At the r2SCAN level, Rb2Co3Ga13 in Pmma shows a shear modulus of 34 GPa and a tensile modulus of 85 GPa.

According to r2SCAN, Na3ReO5 in P3121, no. 152 has a volume per atom of 13.1 A^3/atom. As measured, Na3ReO5 (P31) has a volume of 13.39 Å³/atom (diffraction).

At the r2SCAN level, Heusler Co2MnSi in Fm-3m, no. 225 shows a surface energy of the most stable facet and termination of 2.26 J/m^2, a work function of the most stable termination of the lowest-energy surface of 4.73 eV and an exposed Si fraction on the most stable surface (top view) of 49 %.

According to r2SCAN, K2BeSiS4 in P2/c, no. 13 has a shear modulus of 11 GPa and a tensile modulus of 27 GPa.

At the r2SCAN level, CsIrPtSi2(001) surface in I-4m2, no. 119 shows a surface energy γ of 0.32 J/m^2.

At the HSE06 level, orthorhombic perovskite NaCoF3 shows a volume per atom of 11.9 A^3/atom. Experimentally, NaCoF3 (Pnma) has a volume of 11.83 Å³/atom (293 K, diffraction).

According to r2SCAN, LiZn2BS4 in Pmc21, no. 26 (remark: no self-trapped carrier was found) has a stabilisation energy of the self-trapped hole relative to the delocalised hole of 0.00 eV.

According to r2SCAN, La3As5O12(11-20) surface in R3, no. 146 (remark: perhaps lowered by a distortion) has a surface energy γ of 0.55 J/m^2.